DFT results

AgCNO (P21/m, No. 11)
functional: r2SCAN+D3(BJ)
E_form: -0.31 eV/atom
experiment: formation enthalpy = -21.1 kcal/mol, or -0.229 eV/atom (cyanate, 298 K)

Ag2Al3FeGa3 (P-62m, No. 189)
functional: MACE-MPA-0 (machine-learned potential)
bulk elastic modulus: 80 GPa

Mg2ZnO3 (I4/mmm), +0.5% biaxial strain in the (100) plane
functional: HSE06@PBE
theoretical lowest direct band-gap energy E_dir: 4.981 eV

ordered ZrSe0.5S0.5 (P-3m1, No. 164)
functional: PBEsol
D(E) averaged from about 0.4 eV below to about 0.4 eV above EF: 0.392 states/eV per atom

Cd3SeSn2Te4 (Cm, No. 8), lattice fixed to that of Pb3Sn2SeTe4
functional: PBEsol
remark: doubtful: the gap is so narrow that the bands may be inverted
reciprocal of the direction-averaged inverse hole effective mass: 0.285 m_e

I6VZr (P-31m, No. 162)
functional: PET-OMat-S (machine-learned potential)
remark: doubtful: it includes the strain energy of another functional's geometry
E_form: -0.92 eV/atom

BrH3LiN (P21, No. 4)
functional: rev-vdW-DF2
V/N: 13.3 Å3/atom

AlSe (Pnnm)
functional: GW (G0W0@r2SCAN)
absorption edge at α = 10 μm⁻¹: 3.450 eV
reflectance at 589 nm: 21.24 %
index of refraction at 589 nm: 2.710
Im(ñ) at 589 nm: 0.000
index of refraction at 193 nm: 2.624
Im(ñ) at 193 nm: 2.327

Hf2Si4TaZr (Pmmm, No. 47)
functional: PET-OMAD-S (machine-learned potential)
E_form: -0.48 eV/atom

Ac2O3 (P-3m1, No. 164), -3% biaxial strain parallel to (0001)
functional: PET-OMat-S (machine-learned potential)
V/N: 18.1 Å3/atom
experiment: unstrained Ac2O3 (P-3m1): volume = 18.16 Å³/atom (diffraction)

Au5Mn (Cmmm, No. 65)
functional: PBEsol
polycrystalline longitudinal sound velocity: 3.424 km/s
S-wave velocity of the polycrystalline material: 1.327 km/s
elastic Debye temperature θD: 175.7 K

TiAlN2 (Pmmn)
functional: HSE06
remark: doubtful: it includes the strain energy of another functional's geometry
energy relative to the ordered P3m1 structure: -123.4 meV per atom